Simulation summary

compound, space group, theory, remark, result, measured
NbSeS, No. 160, r²SCAN+rVV10, -, largest local moment 0.45 Bohr magnetons; saturation magnetic polarisation J_s 0.00 T; FM stabilisation energy against the most favourable competing order -5 meV per magnetic atom, -
Ce4Rh4Si3, C2/c, r2SCAN meta-GGA, the magnetic order is undecided, largest local moment 0.82 Bohr magnetons; saturation magnetic polarisation J_s 0.19 T; magnitude of the spin polarisation P at the Fermi energy 50 %; FM stabilisation energy against the most favourable competing order 0.0 meV per magnetic atom, -
Hf6Zn6N, No. 227, r2SCAN meta-GGA, the magnetic order is undecided, largest local moment 0.07 Bohr magnetons; saturation magnetic polarisation J_s 0.07 T; magnitude of the spin polarisation P at the Fermi energy 22 %; FM stabilisation energy against the most favourable competing order 2 meV per magnetic atom, -
GdAuTe2, P3m1, r²SCAN+rVV10, -, largest local moment 7.02 Bohr magnetons; saturation magnetic polarisation J_s 0.00 T; FM stabilisation energy against the most favourable competing order -3 meV per magnetic atom, -
Ni2Ir13, No. 2, r2SCAN meta-GGA, the magnetic order is undecided, largest local moment 0.55 Bohr magnetons; saturation magnetic polarisation J_s 0.10 T; magnitude of the spin polarisation P at the Fermi energy 5 %; FM stabilisation energy against the most favourable competing order 2 meV per magnetic atom, -
Sr2F5, No. 72, r2SCAN meta-GGA, the magnetic order is undecided, largest local moment 0.35 Bohr magnetons; saturation magnetic polarisation J_s 0.12 T; magnitude of the spin polarisation P at the Fermi energy 100 %; FM stabilisation energy against the most favourable competing order 0.0 meV per magnetic atom, -
Ca16Zr15MoO48, P-1, r²SCAN0, the magnetic order is undecided, largest local moment 1.10 Bohr magnetons; saturation magnetic polarisation J_s 0.02 T, -
TiNb2Mo, No. 225, r2SCAN meta-GGA, -, largest local moment 0.69 Bohr magnetons; saturation magnetic polarisation J_s 0.00 T; magnitude of the spin polarisation P at the Fermi energy 0.00 %; FM stabilisation energy against the most favourable competing order -13 meV per magnetic atom, -
BaMnAsF, No. 129, r²SCAN+rVV10, -, largest local moment 3.99 Bohr magnetons; saturation magnetic polarisation J_s 0.00 T; FM stabilisation energy against the most favourable competing order -436 meV per magnetic atom, "ordered moment = 3.65 μB (tetragonal ZrCuSiAs-type, for Mn, 4 K, neutron powder diffraction)"
Ga16MoTe7Se32, No. 87, HSEsol, the magnetic order is undecided, largest local moment 2.78 Bohr magnetons; saturation magnetic polarisation J_s 0.03 T, -
VIr2, No. 164, r2SCAN meta-GGA, the magnetic order is undecided, largest local moment 0.14 Bohr magnetons; saturation magnetic polarisation J_s 0.04 T; magnitude of the spin polarisation P at the Fermi energy 12 %; FM stabilisation energy against the most favourable competing order 0.0 meV per magnetic atom, -
VMnGa8, No. 221, r2SCAN meta-GGA, -, largest local moment 1.57 Bohr magnetons; saturation magnetic polarisation J_s 0.00 T; magnitude of the spin polarisation P at the Fermi energy 0.00 %; FM stabilisation energy against the most favourable competing order -101 meV per magnetic atom, -